Calculated properties

Within optB88-vdW, a neutral Sn-on-Pt antisite defect in monoclinic SnPtTe4 in P2/m (24-atom cell) is found to have a DOS near E_F (about ±0.4 eV) of 0.466 states/eV per atom.

Within PBEsol, tetragonal Ba2TiTaO6 in P4/mmm is found to have a unit-cell parameter a of 4.038 Å and a unit-cell edge length c of 8.093 Å.

A sheet of 3R-MoSSe in R3m (1 layer) was studied in LDA (remark: doubtful), where its CBM depth below vacuum equals 4.35 eV.

A sheet of Ga6Te3SeS2 was studied in PBE, where its formation energy equals -0.48 eV atom⁻¹.

Within LDA, the (10-10) surface plane of trigonal Ni2In3 in P-3m1 (3.8 Å film) is found to have a DOS near E_F (about ±0.2 eV) of 0.843 states/eV per atom.

The (11-20) surface plane of rhombohedral ordered InP0.5Sb0.5 in R3m (4.4 Å film) was studied in PBEsol, where its IP equals 5.09 eV.

Within PET-MAD-S 1.6 (machine-learned potential), orthorhombic IrPtGe2 in Pmc21 (remark: without LO-TO splitting) is found to have a highest phonon wavenumber at q = 0 (without LO–TO splitting) of 248 1/cm.

The (100) surface plane of orthorhombic RhIrO4 in Cmmm (6.4 Å film) was studied in revPBE, where its DOS near E_F (about ±0.2 eV) equals 0.852 states/eV per atom.

Within PBE, the (100) surface of AgCuIn4 in I422 (13.7 Å film) is found to have a vacuum work function of 3.96 eV.

Within PBEsol+D3(BJ), the (11-20) surface plane of rhombohedral In2GaAl2As5 in R3m (8.3 Å film) is found to have a computed energy band gap of 1.13 eV.

Within PBEsol, TaMo5 in Cmmm is found to have a DOS near E_F (about ±0.2 eV) of 0.532 states/eV per atom.

Within PBE, the (11-20) surface plane of α-NaFeO2 (9.2 Å film) (remark: not the ground state) is found to have an IP of 3.52 eV.

Within r²SCAN, a Sn-for-B substitution (3-fold site) in BIBO (BiB3O6) (1 in 12) is found to have a unit-cell parameter a of 6.867 Å, a lattice constant b of 5.582 Å, a unit-cell edge length c of 6.604 Å, a mean dopant–neighbour distance over the 3 closest atoms of 2.009 Å and a change in cell volume per atom of 6.155 %.

trigonal Co2NiSi6 in P-3m1 was studied in PBE, where its unit-cell parameter a equals 3.808 Å and its unit-cell edge length c equals 9.273 Å.

A neutral Te vacancy defect (next to 6 Ge) in trigonal ScGe2SbTe5 in P3m1 (36-atom cell, from the pure elements) was studied in PBE (remark: doubtful: it includes the strain energy of another functional's geometry), where its formation energy E_f equals 2.31 eV.

Within MACE-MPA-0 (machine-learned potential), LiAg3O2 in Ibam is found to have a mean atomic volume of 14.6 Å^3/atom. In the lab, it shows a volume of 14.10 Å³/atom (diffraction).